DFT results

With r2SCAN+rVV10, we obtain for tetragonal Ti$_{3}$MoCuNi (#139) ((110) in-plane biaxial strain of +1%) a density of electronic states g(E) within roughly 0.4 eV on either side of the Fermi level of 1.049 states/eV per atom, a strain-induced change in total energy of 1.459 meV atom⁻¹ and an average in-plane stress (tensile positive) of 1.865 GPa.
Calculations on BeZn3S4 (P-4m2) with r2SCAN+D4 yield a computed electronic band gap of 3.3 eV.
Calculations on TiSiC2 (P63mc) (-4.5% biaxial strain in the (10-10) plane, other dimensions held) with vdW-DF-cx yield a computed minimum vertical band gap of 0.862 eV.
With DFT-PBEsol, we obtain for rhombohedral Mg$_{2}$Zn$_{3}$Se$_{4}$Te (#160) (remark: without LO-TO splitting) a highest phonon wavenumber at q = 0 (without LO–TO splitting) of 334 cm⁻¹.
Calculations on Hf2SnVO8 (Cmm2) with DFT-HSE06 yield a ΔE$_{f}$ of -2.8 eV atom⁻¹.
With DFT-PBEsol, we obtain for monoclinic Ba$_{4}$Zn$_{5}$Bi (#12) a v$_{t}$ (polycrystal) of 1.433 km s⁻¹ and a Debye temperature from elastic wave velocities of 154.5 K.
Calculations on Cu2HfP2 (P-3m1) (at 8 GPa) with PET-MAD-S 1.6 (machine-learned potential) (remark: without LO-TO splitting) yield a highest phonon wavenumber at q = 0 (without LO–TO splitting) of 395 cm⁻¹.
With DFT-r2SCAN, we obtain for Sr5CaGa4As8 (C2) a ΔE$_{f}$ of -1.1 eV atom⁻¹.
With DFT-PBEsol, we obtain for orthorhombic NbAsS (#71) (-1.5% uniaxial strain parallel to [001]) a density of electronic states g(E) within roughly 0.2 eV on either side of the Fermi level of 0.731 states/eV per atom, a strain-induced change in total energy of 1.877 meV atom⁻¹ and an applied uniaxial stress (σ > 0 for tension) of -2.357 GPa.
With SOGGA, we obtain for cubic CaLiScIn (#216) (at the lattice parameters of CaMgScIn) a density of electronic states g(E) within roughly 0.2 eV on either side of the Fermi level of 0.731 states/eV per atom and a mean Fermi velocity ⟨v$_{F}$⟩ of 3.069 10⁵ m/s.
Calculations on monoclinic CsKScBiTe$_{4}$ (#10) with mBEEF yield a directionally averaged hole effective mass (harmonic mean) of 0.767 m_0.
Calculations on orthorhombic BaZnOS (#63) with DFT-HSE06 yield a computed minimum vertical band gap of 3.710 eV.
Calculations on trigonal La$_{3}$As$_{2}$Sb (#164) with MACE-MPA-0 (machine-learned potential) yield a lowest ω$_{opt}$(Γ) (< 0 if imaginary) of 73.70 cm⁻¹.
With DFT-PBEsol, we obtain for cubic PtPd$_{3}$ (#221) (at the lattice parameters of PtNi$_{3}$) a density of electronic states g(E) within roughly 0.2 eV on either side of the Fermi level of 1.363 states/eV per atom and a mean Fermi velocity ⟨v$_{F}$⟩ of 3.831 10⁵ m/s.
Calculations on tetragonal BeO (#136) (-0.5% uniaxial strain parallel to [001]) with Tersoff (force field) yield a volume per atom of 8 Å^3/atom. Measurements on unstrained BeO (P42/mnm) find a volume of 6.97 Å³/atom (diffraction).
With vdW-DF-cx, we obtain for tetragonal LiAlI$_{4}$ (#82) a volume per atom of 38 Å^3/atom.
Calculations on NiAs-type IrSn ((11$\bar{2}$0) in-plane biaxial strain of +0.5%) with MACE-MPA-0 (machine-learned potential) yield a strain-induced change in total energy of 0.643 meV atom⁻¹ and an average in-plane stress (tensile positive) of 1.024 GPa.
Calculations on NaCl-type MgSe (-1% uniaxial strain parallel to [111]) with DFT-r2SCAN yield a computed electronic band gap of 2.4 eV. As measured, unstrained MgSe (zinc blende, F-43m) has a band gap of 4.05 eV (300 K).
With DFT-PBEsol, we obtain for orthorhombic Cu$_{2}$HgGeSe$_{2}$Te$_{2}$ (#42) ((010) in-plane biaxial strain of -0.8%) a lowest ω$_{opt}$(Γ) (< 0 if imaginary) of 30.52 cm⁻¹.
With DFT-HSE06, we obtain for tetragonal Ta$_{4}$FeCo (#97) a lowest ω$_{opt}$(Γ) (< 0 if imaginary) of -139.8 cm⁻¹.
With DFT-PBEsol, we obtain for δ′-NbN (remark: without LO-TO splitting) a highest phonon wavenumber at q = 0 (without LO–TO splitting) of 661 cm⁻¹.
With MACE-MPA-0 (machine-learned potential), we obtain for tetragonal RhSn$_{2}$ (#140) a volume per atom of 20 Å^3/atom. In experiments on it, the volume is 19.37 Å³/atom (diffraction).
Calculations on monoclinic ScSb$_{3}$Se$_{4}$S$_{2}$ (#6) with rVV10 yield a conduction-band effective mass of 0.31 m_0.
With r2SCAN+SOC, we obtain for tetragonal TaNbIn (#107) a density of electronic states g(E) within roughly 0.2 eV on either side of the Fermi level of 0.705 states/eV per atom and a mean Fermi velocity ⟨v$_{F}$⟩ of 3.846 10⁵ m/s.
Calculations on orthorhombic Ta$_{2}$ZrAsP$_{2}$ (#38) with DFT-HSE06 yield a computed electronic band gap of 0.0 eV.
With optB88-vdW, we obtain for rhombohedral Pt$_{3}$TeS$_{4}$Se (#146) a ΔE$_{f}$ of -0.5 eV atom⁻¹.
Calculations on rhombohedral GeBi$_{2}$Te$_{4}$ (#166) (-1.5% uniaxial strain parallel to [0001]) with DFT (LDA) yield a strain-induced change in total energy of 0.982 meV atom⁻¹ and an applied uniaxial stress (σ > 0 for tension) of -0.668 GPa.
Calculations on L12 TiPd$_{3}$ with HISS (remark: without LO-TO splitting) yield a highest phonon wavenumber at q = 0 (without LO–TO splitting) of 224 cm⁻¹.
Calculations on Ba2CaSr3F6 (C2/m) with optPBE-vdW yield a ΔE$_{f}$ of -3.0 eV atom⁻¹.
With DFT-PBEsol, we obtain for trigonal In$_{5}$GaP$_{6}$ (#157) a v$_{t}$ (polycrystal) of 2.700 km s⁻¹ and a Debye temperature from elastic wave velocities of 309.0 K.
Calculations on cubic MgScNi$_{4}$ (#216) with LAK yield a ΔE$_{f}$ of -0.3 eV atom⁻¹.
Calculations on orthorhombic Ti$_{3}$V (#63) with DFT-HSE06 yield a computed electronic band gap of 0.0 eV.